{"formula": "skippenite (Bi2TeSe2)", "case": "start: r²SCAN", "experiment": "Bi2TeSe2 (alloy, R-3m): band gap 0.25 eV (ARPES at 10-80 K)", "xc": "G0W0@r2SCAN", "smallest vertical quasi-particle gap at the G₀W₀ level with an r²SCAN reference [eV]": 1.16, "G₀W₀/r²SCAN gap difference Eg(direct) − Eg(fundamental) [eV]": 0.00}
{"formula": "CaZn2P2", "sg": "P-3m1", "xc": "the study of doping limits (r2SCAN, against HSE06's band edges)", "n-type doping limit below the conduction band minimum [eV]": 0.12, "p-type doping limit relative to the valence band maximum [eV]": -0.78, "lower of the n-type and p-type doping limits [eV]": -0.78}
{"formula": "Br48 Er7 Na24 Y1", "sg": "P-1", "xc": "r2SCAN+rVV10", "shear modulus of elasticity [GPa]": 11, "elastic modulus [GPa]": 27}
{"formula": "Ba2 I5 K1", "sg": "P21/c", "xc": "r2SCAN+rVV10", "shear modulus of elasticity [GPa]": 8, "elastic modulus [GPa]": 22}
{"formula": "Cd5 Se4 Te1", "sg": "I-4", "experiment": "CdSe0.8Te0.2 (alloy, P63mc): band gap 1.56 eV (film, optical absorption)", "xc": "HSE06", "theoretical minimum vertical gap between the valence and conduction bands [eV]": 1.49, "theoretical band gap with SOC [eV]": 1.31}
{"formula": "Ga1 In1 Mg1 Te4", "sg": "I-4", "xc": "HSE06", "theoretical Eg [eV]": 2.12}
{"formula": "HgGaSbTe", "sg": "Pmn21", "xc": "r2SCAN+rVV10", "ρ_calc [g cm⁻³]": 6.91, "signed distance to the hull of all other phases (positive above) [meV/atom]": 15, "cohesive energy Ec [eV/atom]": 2.46}
{"formula": "defect chalcopyrite ZnGa2Te4 (102)", "sg": "I-4", "xc": "r2SCAN+rVV10", "γ_surf [J m⁻²]": 0.53}